DFT results

sodium bismuth oxide NaBiO₃ (R3c), lattice parameters set to NaNbO₃ values
functional: B3LYP
calculated band-gap energy: 2.6 eV
experiment: unstrained NaBiO3 (R-3): band gap 2.62 eV

ordered In₀.₇₅Ga₀.₂₅P (Cm), under uniaxial strain of +0.5% in the [001] direction
functional: vdW-DF
calculated band-gap energy: 0.7 eV
experiment: In0.75Ga0.25P (P63mc): band gap 1.6 eV (nanostructure, 10 K, photoluminescence assigned to band-to-band emission)